{"compound": "triclinic Ca4Sn6AlZn", "space_group": "P1, no. 1", "method": "HSE", "volume per atom [Å³ per atom]": 26.7}
{"compound": "rhombohedral RaPdI6", "space_group": "R-3m, no. 166", "method": "GGA-PBEsol", "volume per atom [Å³ per atom]": 37.1}
{"compound": "trigonal barium silicide", "measured": "volume = 25.20 Å³/atom (diffraction)", "method": "LDA", "volume per atom [Å³ per atom]": 24.1}
{"compound": "tetragonal ZrTiPd2Cu2Al2", "space_group": "P-4m2, no. 115", "method": "PET-MAD-S 1.6 (machine-learned potential)", "volume per atom [Å³ per atom]": 15.0}